Calculated properties

NbTe2 (niobium(IV) telluride) [P63/mmc] by LDA -> calculated band gap 0.0 eV [expt.: NbTe2 (C2/m): band gap = 0 eV (a metal, no gap)]
AlGeTe [R-3m] by rev-vdW-DF2 -> orientationally averaged effective hole mass (harmonic average) 0.171 m_e, arithmetic mean of the Voigt and Reuss shear moduli 19.43 GPa, E_VRH 47.89 GPa, C11 83.85 GPa, C12 21.55 GPa
Nb4CN3 [Cmm2] by SCAN+rVV10 (remark: doubtful: it includes the strain energy of another functional's geometry) -> enthalpy of formation -1.1 eV atom⁻¹
HfTe2 [P63mc] by LDA -> lowest zone-center optical phonon frequency (negative if imaginary) 21.90 1/cm
VSe4 [P4/mcc] by r2SCAN -> density 5.708 g/cm³, mean distance to the closest neighbouring atom 2.563 angstrom, length of lattice vector a 5.827 angstrom, unit cell dimension c 6.285 angstrom, mean bond length between the V site and its 8 nearest neighbours 2.584 angstrom
Li3NbO4 (trilithium niobate) [I4/mmm] by B3PW91 -> calculated band gap 2.9 eV
Nb2TiSnS8 [P-1] by mTASK -> density of states within about 0.4 eV of the Fermi energy 0.386 states/eV per atom
Ti4Cr [I4/m], (001) plane strained biaxially by -1.5% by PBEsol (remark: without LO-TO splitting) -> highest Γ-point phonon frequency 274 1/cm
Lu3AgO6 [P-1] by r2SCAN -> electron band mass 1.29 m_e
Ba5Ga [P4/mmm] by PBEsol -> lowest zone-center optical phonon frequency (negative if imaginary) 23.35 1/cm
PdGeS4 [C2/m] by r²SCAN+rVV10 -> enthalpy of formation -0.4 eV atom⁻¹
GeBi2Se4 [R-3m] by GFN1-xTB (tight binding) -> lowest zone-center optical phonon frequency (negative if imaginary) -185.0 1/cm